Computed values

## ScNi2P2 [P-3m1]
r2SCAN meta-GGA results
mean atomic volume: 14 Å³ per atom

## monoclinic Ag₂Al₂SSe₃ [C2], +1.2% strain applied along the [100] axis
r2SCAN meta-GGA results
mean atomic volume: 24 Å³ per atom

## cubic W₃Ru [Pm3̄n]
DFT-LDA results
mean atomic volume: 15 Å³ per atom

## orthorhombic ZrNb₅ [Cmmm]
r2SCAN meta-GGA results
mean atomic volume: 19 Å³ per atom

## hexagonal zinc sulfide, -1.2% strain applied along the [112̄0] axis
DFT-LDA results
mean atomic volume: 19 Å³ per atom
experiment: unstrained ZnS (P63mc): volume = 19.81 Å³/atom (diffraction)

## tetragonal Na₄Be₄AsP₃ [I4mm]
r2SCAN meta-GGA results
mean atomic volume: 16 Å³ per atom

## rhombohedral CrMo₄ [R3̄m]
PET-OMat-S (machine-learned potential) results
mean atomic volume: 15 Å³ per atom

## CuAl2-type Zr₂Ni
r²SCAN+SOC results
mean atomic volume: 18 Å³ per atom
experiment: volume = 18.32 Å³/atom (diffraction)

## Nb4B2SnAs [P-6m2]
SevenNet-l3i5 (machine-learned potential) results
mean atomic volume: 16 Å³ per atom

## AuGeTaO5 [C2/c]
MACE-MPA-0 (machine-learned potential) results
mean atomic volume: 14 Å³ per atom

## cubic Ti₂MoCu [Fm3̄m]
DFT (PBEsol) results
mean atomic volume: 15 Å³ per atom

## orthorhombic Au₆LiAg [Cmmm]
r2SCAN meta-GGA results
mean atomic volume: 17 Å³ per atom

## orthorhombic Ag₂HgSiS₂Se₂ [Fmm2]
HSE06 hybrid DFT results
mean atomic volume: 24 Å³ per atom

## tetragonal potassium tetrafluoroaurate [I4/mcm]
DFT (PBEsol) results
mean atomic volume: 17 Å³ per atom
experiment: volume = 17.01 Å³/atom (diffraction)

## rhombohedral LiScAlBiO₆ [R3], +3% strain applied along the [11̄00] axis
r2SCAN meta-GGA results
mean atomic volume: 11 Å³ per atom

## cubic MgZrRu₄ [F4̄3m]
HSE06 hybrid DFT results
mean atomic volume: 16 Å³ per atom

## trigonal CsPbTlCl₆ [P312]
DFT-LDA results
remark: doubtful: it relaxed to a cell whose proportions differ from the given one's by over 8%
mean atomic volume: 34 Å³ per atom

## tetragonal HfSc₃Ta₄Ga₄ [I4mm], -3% strain applied along the [100] axis
HSE06 hybrid DFT results
mean atomic volume: 19 Å³ per atom

## Li2CdSiSe2Te2 [Fmm2]
BLYP results
mean atomic volume: 30 Å³ per atom

## tetragonal TaZrSi [I4/mmm]
DFT (PBEsol) results
remark: doubtful: it relaxed to a cell whose proportions differ from the given one's by over 8%
mean atomic volume: 17 Å³ per atom

## ZrTa2NbB4 [Pmm2]
DFT (PBEsol) results
mean atomic volume: 12 Å³ per atom

## FrPdO2 [Cmcm]
DFT (PBEsol) results
mean atomic volume: 25 Å³ per atom

## trigonal WRe₂S₅Te [P3m1]
r²SCAN+rVV10 results
mean atomic volume: 19 Å³ per atom

## NiCuTe [F-43m]
r²SCAN+SOC results
mean atomic volume: 16 Å³ per atom